Computed values

Compound, Symmetry, Case, Theory, Remark, Result, observed
C18H22Al2O4Se2, "P-1, No. 2", -, r2SCAN+D3(BJ), -, computed smallest direct gap 3.984 eV, -
dry ice (CO2), -, -, r2SCAN-L, -, computed smallest direct gap 7.040 eV, -
GaAlSe3, "Cmc2_1, No. 36", -, GLLB-SC, -, computed smallest direct gap 1.863 eV, -
ScTiNO2, "Imma, No. 74", -, hybrid DFT (HSE06), -, computed smallest direct gap 0.923 eV; median optical transition energy E_med 5.998 eV, -
MgZn4S4Te, "Imm2, No. 44", -, M05, -, computed smallest direct gap 3.153 eV, -
RbKCl2F12, "R-3, No. 148", "+2% (11-20) biaxial strain, out-of-plane dimension fixed", hybrid DFT (HSE06), -, computed smallest direct gap 4.666 eV, -
Ge3SeTe2, "P3m1, No. 156", -, GW (G0W0 from HSE06), -, computed smallest direct gap 0.840 eV, -
PbHgS2, "P3m1, No. 156", -, DFT (LDA), -, computed smallest direct gap 0.671 eV, -
GaSc3N4, "Imm2, No. 44", -, TASK, -, computed smallest direct gap 2.392 eV, -
Mg2ZnS2Te, "P3m1, No. 156", using the Mg2SnS2Te cell parameters, HSE03, -, computed smallest direct gap 1.123 eV, -
SrPtO3, "Cmcm, No. 63", -, r2SCANh, -, computed smallest direct gap 2.421 eV, -
orthorhombic SiP, Cmc21, -, rev-vdW-DF2, -, computed smallest direct gap 1.277 eV, band gap 1.71 eV
Li2CdSTe, "P3m1, No. 156", "biaxial ε_∥ = +4.5%, (0001) plane", r2SCAN+SOC, -, computed smallest direct gap 1.899 eV, -
AgGaTe2, "I-42d, No. 122", pressure: 1 GPa, hybrid DFT (HSE06), -, computed smallest direct gap 1.263 eV, "AgGaTe2 (chalcopyrite, I-42d) at ambient pressure: band gap 1.32 eV (298 K, direct)"
C4H4O2, "P-1, No. 2", pressure: 2 GPa, HSE06+D3, -, computed smallest direct gap 5.295 eV, -
K2PbCl4, "C2/m, No. 12", -, PBE0, -, computed smallest direct gap 5.233 eV, -
vacancy-ordered double perovskite Rb2PtCl6, -, "biaxial ε_∥ = -0.5%, (001) plane", GW (G0W0 from HSE06), -, computed smallest direct gap 4.760 eV, -
GeSb6S10, "R-3m, No. 166", pressure: 0.5 GPa, rev-vdW-DF2, -, computed smallest direct gap 0.250 eV, -
Bi2Sb2Te3S3, "Pm, No. 6", -, r2SCAN+D3(BJ), -, computed smallest direct gap 0.251 eV, -
Al6SbAs5, "R3, No. 146", -, LC-ωPBE, -, computed smallest direct gap 6.679 eV, -
Ca2BiTaO6, "C2/m, No. 12", -, HSE06@PBE, -, computed smallest direct gap 3.728 eV, -
Cu3AgTiTe4, "I222, No. 23", "biaxial ε_∥ = -1.6%, (001) plane", ωB97X, -, computed smallest direct gap 5.723 eV, -
In2Al2STe3, "P3m1, No. 156", -, r2SCANh, -, computed smallest direct gap 1.349 eV, -
Sc2Si4O11, "P-1, No. 2", pressure: 6 GPa, r2SCAN+D3(BJ), -, computed smallest direct gap 4.698 eV, -
BeZn5S4Te2, "P3m1, No. 156", -, WC, -, computed smallest direct gap 0.237 eV, -
FePdSe4, "P2_1/c, No. 14", -, hybrid DFT (HSE06), doubtful, computed smallest direct gap 0.408 eV, -
RbLiWO4, "P6_3, No. 173", using the RbLiCrO4 cell parameters, TPSS, -, computed smallest direct gap 5.253 eV, -
IrAlF6, "R-3, No. 148", -, hybrid DFT (HSE06), -, computed smallest direct gap 4.404 eV, -
C6H6In2F2O4, "P-1, No. 2", -, HSE06+D3, -, computed smallest direct gap 4.492 eV, -
K2SiAsP, "Ima2, No. 46", uniaxially strained by -1.6% along [001], DFT (LDA), -, computed smallest direct gap 1.516 eV, -
In5GaP5As, "P3m1, No. 156", -, hybrid DFT (HSE06), -, computed smallest direct gap 0.948 eV, -
AuCl3, "P2_1/c, No. 14", "biaxial ε_∥ = -1%, (001) plane", r2SCAN+D3(BJ), -, computed smallest direct gap 1.468 eV, -